| Formula | Symmetry | Functional | Result | expt. |
|---|---|---|---|---|
| HfTe3 | P21/m | PBEsol + spin-orbit coupling | plasma energy 3.8 eV; root mean square Fermi speed 0.69 ×10⁶ m/s; states of both spins at Fermi level 0.33 per eV per atom; electron phonon coupling lambda 0.38; transport electron phonon coupling 0.48; phonon energy below which half of the transport coupling lies 12 meV | - |
| LaIr2GeSi | I4mm, #107 | r²SCAN | plasma energy (a) 3.2 eV; plasma energy (c) 5.4 eV | - |
| Cu6ZnGe | P-6m2, #187 | r²SCAN | plasma energy 7.0 eV; root mean square Fermi speed 0.88 ×10⁶ m/s; states of both spins at Fermi level 0.29 per eV per atom; electron phonon coupling lambda 0.30; transport electron phonon coupling 0.30; phonon energy below which half of the transport coupling lies 15 meV | - |
| Cr3Si-type Mo3Os | - | r²SCAN | plasma energy 5.2 eV; root mean square Fermi speed 0.42 ×10⁶ m/s; states of both spins at Fermi level 0.88 per eV per atom; electron phonon coupling lambda 1.49; transport electron phonon coupling 1.52; phonon energy below which half of the transport coupling lies 13 meV | - |
| Ti2Nb3Ru | P63/mmc, #194 | r²SCAN | plasma energy 3.1 eV; root mean square Fermi speed 0.35 ×10⁶ m/s; states of both spins at Fermi level 0.53 per eV per atom; electron phonon coupling lambda 0.37; transport electron phonon coupling 0.41; phonon energy below which half of the transport coupling lies 18 meV | - |
| Sc4Sb3Se | Cmmm, #65 | r²SCAN | plasma energy 3.5 eV; root mean square Fermi speed 0.62 ×10⁶ m/s; states of both spins at Fermi level 0.29 per eV per atom; electron phonon coupling lambda 0.19; transport electron phonon coupling 0.24; phonon energy below which half of the transport coupling lies 22 meV | - |
| NdAu2In | Fm-3m, #225 | r²SCAN | plasma energy 5.8 eV; root mean square Fermi speed 0.87 ×10⁶ m/s; coupling weighted logarithmic mean phonon energy 3.4 meV; coupling weighted root mean square phonon energy 6.1 meV; lambda times mean square phonon energy 40 meV²; phonon energy below which half of lambda lies 3.0 meV | - |
| V4AlC3 MAX phase | - | r²SCAN | plasma energy 2.5 eV; root mean square Fermi speed 0.26 ×10⁶ m/s; states of both spins at Fermi level 0.38 per eV per atom; electron phonon coupling lambda 0.23; transport electron phonon coupling 0.25; phonon energy below which half of the transport coupling lies 34 meV | - |
| RhSe2 | Pnma, #62 | GGA-PBEsol | plasma energy 1.6 eV; root mean square Fermi speed 0.25 ×10⁶ m/s; coupling weighted logarithmic mean phonon energy 14 meV; coupling weighted root mean square phonon energy 19 meV; lambda times mean square phonon energy 90 meV²; phonon energy below which half of lambda lies 15 meV | - |
| Mn2Co3Ge | P-3m1, #164 | GGA-PBEsol | plasma energy (carriers by spin, majority) 2.8 eV; states at Fermi level (carriers by spin, majority) 0.42 per eV per atom; electron phonon coupling lambda (carriers by spin, majority) 0.21; transport electron phonon coupling (carriers by spin, majority) 0.21 | - |
| YPdAl4Ge2 | R-3m | r²SCAN | plasma energy 3.7 eV; root mean square Fermi speed 0.72 ×10⁶ m/s; coupling weighted logarithmic mean phonon energy 21 meV; coupling weighted root mean square phonon energy 26 meV; lambda times mean square phonon energy 160 meV²; phonon energy below which half of lambda lies 21 meV | - |
| CaRh2P2 | I4/mmm | r²SCAN | plasma energy 3.0 eV; root mean square Fermi speed 0.29 ×10⁶ m/s; coupling weighted logarithmic mean phonon energy 24 meV; coupling weighted root mean square phonon energy 29 meV; lambda times mean square phonon energy 490 meV²; phonon energy below which half of lambda lies 23 meV | - |
| kotulskite (PdTe) | - | PBEsol + spin-orbit coupling | plasma energy 5.5 eV; root mean square Fermi speed 0.59 ×10⁶ m/s; states of both spins at Fermi level 0.70 per eV per atom; electron phonon coupling lambda 0.71; transport electron phonon coupling 0.76; phonon energy below which half of the transport coupling lies 9.8 meV | electron–phonon coupling constant = 0.7 (polycrystal, by McMillan's formula, McMillan formula from Tc and a Debye temperature of 200 K) |
| TbCuSb2 | P4/nmm | r²SCAN | plasma energy (a) 6.1 eV; plasma energy (c) 2.2 eV | - |
| Zr2Sb | I4/mmm, #139 | r²SCAN | plasma energy 3.7 eV; root mean square Fermi speed 0.45 ×10⁶ m/s; states of both spins at Fermi level 0.59 per eV per atom; transport electron phonon coupling 0.44; phonon energy below which half of the transport coupling lies 16 meV; phonon energy below which half of the resistivity at 77 K lies 12 meV | - |
| Ca3Rh8B6 | Fmmm | r²SCAN | plasma energy 3.4 eV; root mean square Fermi speed 0.46 ×10⁶ m/s; coupling weighted logarithmic mean phonon energy 25 meV; coupling weighted root mean square phonon energy 37 meV; lambda times mean square phonon energy 460 meV²; phonon energy below which half of lambda lies 21 meV | - |
| YAl2Ge2 | P-3m1, #164 | r²SCAN | plasma energy 4.8 eV; root mean square Fermi speed 0.79 ×10⁶ m/s; coupling weighted logarithmic mean phonon energy 16 meV; coupling weighted root mean square phonon energy 21 meV; lambda times mean square phonon energy 150 meV²; phonon energy below which half of lambda lies 16 meV | - |
| low-temperature covellite (CuS) | - | r²SCAN | plasma energy 3.4 eV; root mean square Fermi speed 0.52 ×10⁶ m/s; states of both spins at Fermi level 0.28 per eV per atom; electron phonon coupling lambda 0.35; transport electron phonon coupling 0.35; phonon energy below which half of the transport coupling lies 7.1 meV | CuS (P63/mmc): plasma energy = 4.5 eV (nanostructure, Drude fit) |
| CuSe2 | Pa-3, #205 | r²SCAN | plasma energy 3.8 eV; root mean square Fermi speed 0.43 ×10⁶ m/s; states of both spins at Fermi level 0.58 per eV per atom; electron phonon coupling lambda 0.61; transport electron phonon coupling 0.67; phonon energy below which half of the transport coupling lies 11 meV | CuSe2 (phase not stated): plasma energy = 5.4 eV (approximate, free-carrier part with interband transitions removed, reflectivity Drude-oscillator fit) |
| CaPdIn | Pnma, #62 | r²SCAN | plasma energy 4.4 eV; root mean square Fermi speed 0.61 ×10⁶ m/s; coupling weighted logarithmic mean phonon energy 11 meV; coupling weighted root mean square phonon energy 13 meV; lambda times mean square phonon energy 52 meV²; phonon energy below which half of lambda lies 10 meV | - |
| Y2AlSi2 | Immm, #71 | r²SCAN | plasma energy (a) 3.6 eV; plasma energy (b) 5.1 eV; plasma energy (c) 3.1 eV | - |
| La3TiSb5 | P63/mcm, #193 | r²SCAN | plasma energy 3.1 eV; root mean square Fermi speed 0.53 ×10⁶ m/s; states of both spins at Fermi level 0.36 per eV per atom; electron phonon coupling lambda 0.36; transport electron phonon coupling 0.47; phonon energy below which half of the transport coupling lies 12 meV | - |
| Ca3Rh2Ga3 | Pnma, #62 | GGA-PBEsol | plasma energy 1.9 eV; root mean square Fermi speed 0.24 ×10⁶ m/s; states of both spins at Fermi level 0.53 per eV per atom; electron phonon coupling lambda 0.41; transport electron phonon coupling 0.42; phonon energy below which half of the transport coupling lies 10 meV | - |
| ZrRu4Al3 | P4/mmm | r²SCAN | plasma energy 5.1 eV; root mean square Fermi speed 0.43 ×10⁶ m/s; coupling weighted logarithmic mean phonon energy 20 meV; coupling weighted root mean square phonon energy 23 meV; lambda times mean square phonon energy 170 meV²; phonon energy below which half of lambda lies 19 meV | - |